According to PBEsol, Si2N2O (Cmc21) has a mean atomic volume of 12.0 A^3/atom. When it is measured, the volume is 11.82 Å³/atom (diffraction).

According to PBE+D3(BJ), InBiSTe2 (Cm) has a mean atomic volume of 29.1 A^3/atom.